Q: What does r²SCAN+rVV10, against HSE06's band edges give for P on Te's site in Mg3HgTe4 in P-43m?
A: The defect's donor level, below the conduction-band bottom is 1.63 eV, the defect's acceptor level, above the valence-band top is 0.45 eV, the defect's deepest level, from the nearer band edge is 0.45 eV, the peak of the defect's emission is 1.20 eV and the defect's classical barrier to capture is 1.10 eV.

Task: estimate the r2SCAN result for the point defect Va_Zn× in Na1 P1 Zn1 in P63/mmc (Zn-rich limit).
Answer: formation energy 2.36 eV

Q: What does HSE06 give for In7 Ni1 O32 V8 in C2/m (remark: the magnetic order is undecided)?
A: The largest atomic moment is 0.92 μB and the magnetisation is 0.02 T.

Q: What does r²SCAN, with the LDA for the positron give for Ag1 La3 Sn3 in C2/m?
A: The positron lifetime in the perfect crystal is 216.7 ps.

Task: estimate the r²SCAN+rVV10 result for Ag2 Ge1 Hg1 S2 Te2 in C2.
Answer: formation energy -0.16 eV per atom

Q: What does the study of adsorption in the RPA (on RPBE's orbitals and structures) give for the (0001) surface of Tc3Ni in P63/mmc?
A: The energy of CO on one atom less that at its best other site, in the RPA is -0.09 eV.

Task: estimate the r²SCAN+rVV10 (on a learned potential's structures, which DFT didn't relax again where its forces were small, with any size correction from that potential's own relaxations) result for ilmenite-type ZnTiO3 in R-3.
Answer: migration barrier for O by vacancies in all three directions 1.42 eV

Task: estimate the r²SCAN+U+rVV10 result for Cl6 Mo1 Na1 Rb2 (111) in Fm-3m.
Answer: ionization energy 5.07 eV

Q: What does optB86b-vdW give for 1T-TaS2 in P-3m1?
A: The formation energy is -1.11 eV per atom.
Experiment gives TaS2 (P63/mmc) a formation enthalpy of -354 kJ/mol (powder, Kubaschewski's thermochemical tables).

Task: estimate the RPBE result for In1 S1 Tb3 (201) in Pnma.
Answer: adsorption energy of N by RPBE -2.76 eV

Task: estimate the r2SCAN result for Gd1 Hf1 Rh2 in P4/mmm.
Answer: root-mean-square Fermi velocity 5.13 10⁵ m/s, plasma frequency along a 4.60 eV, plasma frequency along b 4.60 eV and plasma frequency along c 5.44 eV

Task: estimate the a search for surface states (r²SCAN) result for O5 Ra1 Ti2 in Pnma.
Answer: computed semilocal surface band gap 3.67 eV

Q: What does r2SCAN give for Hf2Zr8MnBi5 in I422?
A: The shear modulus is 50 GPa and the Young's modulus is 130 GPa.

Task: estimate the r²SCAN+rVV10 result for Bi2 Ni2 Pr1 in P4/nmm.
Answer: volume 21.4 Å³ per atom

Q: What does r2SCAN give for Mg4 Pd1 Sr1 in Cmcm?
A: The volume is 25.1 Å³ per atom.

Q: What does the study of a defect (r²SCAN+rVV10, against HSE06's band edges) give for the point defect Li_i in Bi3 O2 S3 in I4/mmm?
A: The defect's formation energy in mid-gap, under the growth that favours it is 1.41 eV and the interstitial's formation energy in mid-gap, from its element is -1.47 eV.